Calculations on Te substituting for As (site 2 of 2) in Al6As4SbP [C222] (6.25% Te) with r2SCAN meta-GGA yield a unit cell dimension a of 5.737 Å, a b-axis length of 17.18 Å, a length of lattice vector c of 5.755 Å, a ⟨dNN⟩ (dopant site, 4-fold coordination) of 2.696 Å and a relative variation of the volume per atom of 0.822 %. In experiments on CdTe (F-43m), the volume is 34.01 Å³/atom (diffraction). Calculations on cadmium telluride with DFT (PBE) yield an atomic volume of 36.4 Å³ per atom. Experiment gives InP (P63mc) a band gap of 1.42 eV (nanostructure, 300 K, photoluminescence). Calculations on wurtzite indium phosphide [P6_3mc] with PBE+D4 yield a calculated band gap of 0.62 eV. With SevenNet-l3i5 (machine-learned potential), we obtain for perovskite calcium titanate (100) [Pnma] (10.9 Å film) an E_surf of 0.87 J m-2. Calculations on orthorhombic La2Mg3Cd5 intermetallic [Amm2] with DFT (PBEsol) yield a calculated band gap of 0.00 eV. In experiments on VPt2 (Immm), the volume is 14.39 Å³/atom (diffraction). Calculations on MoPt2-type VPt2 [Immm] with DFT (PBEsol) yield an atomic volume of 14.2 Å³ per atom. Calculations on orthorhombic GeSiO4 (110) [C222_1] (15.0 Å film) with DFT (PBEsol) yield an electron affinity χ of 4.10 eV. Calculations on the (11-20) surface of AuCuSnBi [P3m1] (6.5 Å film) with r2SCAN meta-GGA yield an average nearest-neighbor distance ⟨dNN⟩ of 2.675 Å, a vertical distance between the film's topmost and bottommost nuclei of 4.682 Å and a shortest nearest-neighbor distance of 2.607 Å. As measured, HfO2 (phase not stated) has an electron affinity of 2.7 eV. With PW91, we obtain for tetragonal hafnium oxide (100) (9.0 Å film) an electron affinity χ of 1.77 eV. With DFT (PBEsol), we obtain for monoclinic scandium indium aluminum nitride (Sc2In2AlN5) [C2/m] a direction-averaged hole mass mh (harmonic mean) of 0.713 mₑ. Calculations on a (10-11) slab of hexagonal NaIn2 intermetallic [P6/mmm] (5.5 Å film) with DFT (PBE) yield an average nearest-neighbor distance ⟨dNN⟩ of 3.129 Å, a vertical distance between the film's topmost and bottommost nuclei of 3.269 Å and a shortest nearest-neighbor distance of 2.980 Å. Calculations on the (110) surface of Ti2HfCN2 [I4/mmm] (6.6 Å film) with PET-OMAD-S (machine-learned potential) yield an E_surf of 1.43 J m-2. Calculations on the neutral O interstitial in θ-tantalum nitride [P-6m2] (36-atom cell, N-rich) with r2SCAN meta-GGA (remark: doubtful: it includes the strain energy of another functional's geometry) yield a defect formation energy of -0.11 eV. Calculations on a (001) slab of orthorhombic hafnium zirconium nitride (HfZr2N3) [Immm] (4.8 Å film) with optB86b-vdW (remark: doubtful: it includes the strain energy of another functional's geometry) yield an E_surf of 3.00 J m-2. With PBE+D3(BJ), we obtain for a freestanding sheet of trigonal InGaSSe [P3m1] (1 layer) a cleaving energy of 0.30 J m-2. With rev-vdW-DF2, we obtain for HfNbGe2O8 [P422] a DOS near EF (about ±0.4 eV) of 0.197 states/eV per atom. With r2SCAN meta-GGA, we obtain for a (0001)-oriented slab of HfTi3 intermetallic (about 9 Å thick, with In for the outermost Hf) a DOS near EF (about ±0.2 eV) of 0.994 states/eV per atom, a DOS spin polarization near EF of -16.67 % and a maximum atom-resolved spin moment of 0.829 μB. Experimentally, SiO2 (amorphous) has an ionisation energy of 9.4 eV. Calculations on orthorhombic silica (110) [C222_1] (13.0 Å film) with PBE0@PBE yield an E_vac − E_VBM of 8.09 eV. Calculations on a N atom occupying an O lattice site (site 1 of 3) in rhombohedral indium aluminum oxide (InAlO3) [R3m] (4.76% N) with PBE+D3(BJ) yield a net spin magnetization integrated over the cell of 1 μB and a maximum atom-resolved spin moment of 0.328 μB. With revTPSS, we obtain for the (0001) surface of alpha-quartz GeO2 [P3121] (5.7 Å film) an E_vac − E_VBM of 8.20 eV. With PW91, we obtain for a (110)-oriented slab of AlRu intermetallic (about 8 Å thick) a workfunction of 4.72 eV. Calculations on L11 NiCu with EAM (force field) yield an atomic volume of 11.4 Å³ per atom. With SevenNet-0+D3(BJ) (machine-learned potential), we obtain for a neutral Zr vacancy (site 2 of 2) in monoclinic Zr2SiGeO8 [C2] (24-atom cell, from the pure elements) a defect formation energy of 16.40 eV. Calculations on a P atom occupying a S lattice site in rhombohedral cesium chromium sulfide (CsCrS2) [R-3m] (1 in 14) with r2SCAN meta-GGA yield a unit cell dimension a of 3.734 Å, a length of lattice vector c of 23.07 Å, a ⟨dNN⟩ (dopant site, 3-fold coordination) of 2.402 Å and a relative variation of the volume per atom of 0.383 %.